r2SCAN meta-GGA predicts that BaGaSbO in Pmn21 has a hole effective mass in the heaviest direction of 10.76 m_e, a splitting between the top two valence bands at the VBM of 0.20 eV, a minimum energy separation to the next conduction band for states near the CBM of 0.17 eV, a smallest energy separation to the next band among states near the valence band maximum of 0.05 eV, an energy of the lowest opposite-spin conduction state above the conduction band minimum of 0.00 eV and an absolute VBM offset between spin channels of 0.00 eV. r2SCAN meta-GGA gives NaLi2TlCl6 in C2/m an ion-clamped dielectric constant of 3.26. r2SCAN meta-GGA predicts that Ca3Au3SnP2 in P-62m has a net magnetization of 0.0 μB/atom. r2SCAN meta-GGA gives RbTlZrCl6 in F-43m (window: 120 400) a highest zone-centre vibrational wavenumber excluding the longitudinal-optical (LO) shift of 331 1/cm. r2SCAN meta-GGA predicts that cubic Cs3AlF6 in Fm-3m (remark: without LO-TO splitting) has a maximum zone-center phonon frequency (no LO-TO splitting) of 564 1/cm. an independent-particle absorption spectrum (r²SCAN+rVV10, shifted to G0W0's gap) gives Nb3TeI7 in P3m1 (gap: G0W0, wavelength: 1064, thickness: 500) a calculated optical absorption edge minus bandgap of 0.12 eV. r2SCAN meta-GGA gives Mg6PdPt in P4/mmm a net magnetization of 0.0 μB/atom. r2SCAN meta-GGA predicts that Na2BaUOS4 in Immm has a net magnetization of 0.0 μB/atom. r²SCAN+rVV10 gives V2O5 in C2/m a volume per atom of 12 Å³/atom. Experimentally, it has a volume of 12.42 Å³/atom (diffraction). DFT (PBEsol) gives YAlC in Cmcm a net magnetization of 0.0 μB/atom. r²SCAN+D4 gives TiSiAs4O14 in C2 a crystal density of 4.30 g/cc and a formation energy with respect to competing phases of 46 meV/atom. r2SCAN meta-GGA predicts that LiRh2P2 in I4/mmm has a volume per atom of 15 Å³/atom. r²SCAN+rVV10 gives ordered Rb0.5K0.5Se in P-62m a calculated Eg of 1.2 eV. the Wannier-Mott model (on r²SCAN's masses and permittivity) gives CsCu3Te2 in C2/m a Wannier exciton Bohr radius aX of 30.8 Å and a Wannier-Mott exciton binding energy of 0.029 eV. DFT (PBEsol) gives Bi2HgSe2Cl4 in Pnnm a volume per atom of 27 Å³/atom. DD-r²SCANH with spin-orbit coupling gives LiSbO3 in R3c a calculated Eg of 5.0 eV. r²SCAN+rVV10 predicts that Na2HfSe3 in C2/c has a volume per atom of 23 Å³/atom. anisotropic Eliashberg theory in PBEsol predicts that Ca3Pd4In4 in I-43m has a critical temperature within the anisotropic Migdal–Eliashberg formalism of 0.0 K. a symmetry test for piezoelectricity gives Cs2AgBiBr6 double perovskite a maximum shear piezoelectric coefficient of 0.0 pC/N. HSE06 hybrid DFT gives GaBN2 in I-42d a volume per atom of 8 Å³/atom. a calculation of effective masses (r²SCAN on HSE06's structure, without spin-orbit coupling) predicts that Cs2TlAlH6 in Fm-3m has a hole effective mass in the lightest direction of 0.40 m_e, a hole effective mass in the heaviest direction of 0.40 m_e, a splitting between the top two valence bands at the VBM of 1.08 eV, a minimum energy separation to the next conduction band for states near the CBM of 1.98 eV, a smallest energy separation to the next band among states near the valence band maximum of 0.99 eV and an energy of the lowest opposite-spin conduction state above the conduction band minimum of 0.00 eV. DD-r²SCANH with spin-orbit coupling gives Cs2MgH4 in C2/m a calculated Eg of 6.2 eV. r2SCAN meta-GGA predicts that TaW3N in P4/nmm has a crystal density of 17.94 g/cc, a formation energy with respect to competing phases of 55 meV/atom, an atomisation energy per atom of 7.82 eV atom⁻¹ and a density of states at the Fermi energy of 0.20 per eV per atom. r²SCAN+rVV10 gives PdSeS in P21 an E_f of -0.3 eV atom⁻¹. DD-r²SCANH with spin-orbit coupling predicts that NaSbTe2 in Fdd2 has a calculated Eg of 1.1 eV. As measured, NaSbTe2 (alloy, Fm-3m) has a band gap of 0.47 eV. r²SCAN+rVV10 predicts that NaCaTa2O6 in Cmmm has a volume per atom of 12 Å³/atom. HSE06 hybrid DFT predicts that LiGe2SbO6 in C2/c has a calculated minimum direct band gap of 4.13 eV. r2SCAN meta-GGA gives NaZnN in P42/mmc a crystal density of 3.80 g/cc, a formation energy with respect to competing phases of 61 meV/atom and a density of states at the Fermi energy of 0.02 per eV per atom. r2SCAN meta-GGA predicts that spinel MgIn2Se4 has a crystal density of 5.19 g/cc, a formation energy with respect to competing phases of 23 meV/atom and an atomisation energy per atom of 3.29 eV atom⁻¹. r2SCAN meta-GGA gives Sc3Ru2In in P4/mmm a volume per atom of 18 Å³/atom. r2SCAN meta-GGA gives LiBiO2 in C2/c a net magnetization of 0.0 μB/atom. strained cells' stresses (r²SCAN+rVV10) predicts that RbK2P in Fm-3m (temperature: 600, carriers: holes, doping: 21) has an input longitudinal modulus for the AMSET calculation of 34 GPa.